Computed values

crystal, space group, method, result, measured
Mg3SbN, P6_3/mmc, HSE06 hybrid DFT, theoretical minimum direct band gap 0.60 eV, "Mg3SbN (Pm-3m): smallest direct gap = 1.3 eV (film, 295 K, optical absorption onset)"
Cd2AlPN4, P-42m, r²SCANh, theoretical minimum direct band gap 2.52 eV; mass density 5.92 g cm⁻³; energy relative to competing phases 165 meV atom⁻¹, -
LuHfHO3, P2_1, HSE06 hybrid DFT, theoretical minimum direct band gap 5.23 eV, -
NaCl-type radium sulphide, -, DFT (PBE), theoretical minimum direct band gap 2.44 eV, -
Ca2H(BH4)3, I-4m2, HSE06 hybrid DFT, theoretical minimum direct band gap 4.83 eV, -
Cu2S (cuprous sulfide), Cmcm, HSE06 hybrid DFT, theoretical minimum direct band gap 1.68 eV, "Cu2S (γ): smallest direct gap = 1.83 eV (film, 300 K, transmission and reflection)"
Li5TlO3, R3m, r²SCANh, theoretical minimum direct band gap 2.71 eV; mass density 4.88 g cm⁻³, -
TlInS2 (thallium indium sulfide), Cmc2_1, r²SCANh, theoretical minimum direct band gap 2.82 eV; mass density 5.49 g cm⁻³; energy relative to competing phases 10 meV atom⁻¹, "TlInS2 (monoclinic layered, C2/c): smallest direct gap = 2.28 eV (300 K, optical measurements)"
Ba2PtI2, Pnma, HSE06 hybrid DFT, theoretical minimum direct band gap 2.58 eV, -
BPO4 (boron orthophosphate), P2/c, HSE06 hybrid DFT, theoretical minimum direct band gap 9.40 eV, -
AgCaPO4, P3m1, HSE06 hybrid DFT, theoretical minimum direct band gap 4.32 eV, -
CsRbF4, I4_1/amd, PBE0, theoretical minimum direct band gap 5.39 eV; mass density 3.64 g cm⁻³; energy relative to competing phases 8 meV atom⁻¹, -
Na6Si2O7 (hexasodium disilicate), C2, HSE06 hybrid DFT, theoretical minimum direct band gap 4.59 eV, -
Ba2PbI6, P-3, HSE06 hybrid DFT, theoretical minimum direct band gap 3.38 eV, -
CuMn2Sn2O6(OH)4, P2_1/c, PBE0, theoretical minimum direct band gap 4.07 eV; mass density 5.47 g cm⁻³, -
NaY3SiS7, P6_3, r²SCANh, theoretical minimum direct band gap 3.36 eV; mass density 3.67 g cm⁻³; energy relative to competing phases 61 meV atom⁻¹, "density = 3.821 g/cm³ (hexagonal, single crystal, X-ray density)"
TlCdBr3, Pnma, r²SCAN+rVV10, theoretical minimum direct band gap 3.15 eV, -
PdTcBr6, C2/m, r²SCAN+rVV10, theoretical minimum direct band gap 0.90 eV, -
Rb2Pb2Se3, I2_13, HSE06 hybrid DFT, theoretical minimum direct band gap 2.07 eV, -
SnCl2, Pmn21, HSE06 hybrid DFT, theoretical minimum direct band gap 3.59 eV, SnCl2 (Pnma): band gap = 3.9 eV
CuTaS2, P63/mmc, HSE06 hybrid DFT, theoretical minimum direct band gap 1.49 eV, -
NaTiSi2O6, C2/c, r2SCAN meta-GGA, theoretical minimum direct band gap 0.59 eV, -
BiOF, Cmcm, HSE06 hybrid DFT, theoretical minimum direct band gap 4.79 eV, "BiOF (P4/nmm): band gap = 3.93 eV (powder, diffuse reflectance)"
Li5BiI4, P2_1/m, HSE06 hybrid DFT, theoretical minimum direct band gap 1.02 eV, -